{"formula": "WC-type zirconium monotelluride", "case": "+1.6% biaxial strain in the (10-10) plane", "xc": "DFT-r2SCAN", "c-axis length [Å]": 3.931, "D_calc [g/cm³]": 7.367, "mean nearest-neighbour distance [Å]": 2.938, "shortest Te–neighbor distance in the first coordination shell [Å]": 2.938, "longest Te bond length in the first coordination shell [Å]": 2.954, "out-of-plane strain normal to (10-10) [%]": -1.548, "measured": "unstrained ZrTe (P-6m2): a = 3.76, c = 3.86 Å (diffraction)"}
{"formula": "LaAl2Si2", "sg": "P-3m1", "xc": "DFT-PBEsol", "electronic density of states near the Fermi level (within about 0.2 eV) [states/eV per atom]": 0.387, "intraband plasma frequency ω_p (isotropic average) [eV]": 4.357, "unscreened plasma energy in the basal plane [eV]": 5.096, "free-carrier plasma energy in the c direction [eV]": 2.239, "direction-averaged ρλ [10⁻¹⁶ Ω m²]": 17.09, "resistivity–mean free path product in the basal plane [10⁻¹⁶ Ω m²]": 12.79}
{"formula": "V2Co", "sg": "Fmmm", "xc": "DFT-PBEsol", "computed E_g [eV]": 0.00}
{"formula": "W2CSi", "sg": "Imm2", "xc": "DFT-PBEsol", "remark": "without LO-TO splitting", "highest-frequency Γ mode without LO–TO splitting [cm-1]": 520}
{"formula": "K2CdSiTe4", "sg": "I-42m", "xc": "PET-MAD-S 1.6 (machine-learned potential)", "G_H [GPa]": 11.35, "Hill-averaged Young's modulus [GPa]": 28.57, "elastic stiffness constant C11 [GPa]": 31.53, "elastic stiffness constant C12 [GPa]": 13.51, "elastic stiffness constant C13 [GPa]": 8.76, "elastic stiffness constant C33 [GPa]": 55.34}
{"formula": "SrPtZn", "sg": "P63/mmc", "xc": "SevenNet-l3i5 (machine-learned potential)", "lowest optical phonon frequency at Γ (imaginary shown as negative) [cm-1]": 49.24}
{"formula": "K3MgCuBiO6", "sg": "C2", "xc": "PET-OMat-S (machine-learned potential)", "lowest optical phonon frequency at Γ (imaginary shown as negative) [cm-1]": -91.03}
{"formula": "indium(III) sulfide", "sg": "R-3m", "xc": "DFT (LDA)", "V/N [Å^3/atom]": 21.2, "measured": "In2S3 (R-3c): volume 21.83 Å³/atom (diffraction)"}
{"formula": "V2B3", "sg": "Cmcm", "case": "+1% uniaxial strain along [100]", "xc": "r2SCAN+rVV10", "electronic density of states near the Fermi level (within about 0.2 eV) [states/eV per atom]": 0.382, "energy difference ΔE with respect to the unstrained lattice [meV/atom]": 1.221, "uniaxial stress (tension positive) [GPa]": 4.626}
{"formula": "CuYIn", "sg": "P63/mmc", "xc": "AM05", "V/N [Å^3/atom]": 20.9}
{"formula": "Ni2Ta4S7O5", "sg": "Amm2", "xc": "DFT-PBEsol", "remark": "doubtful", "near-E_F spin polarization [%]": -18.12}
{"formula": "BaPdSb2", "sg": "Cmcm", "xc": "vdW-DF-cx", "heat of formation [eV/atom]": -0.84}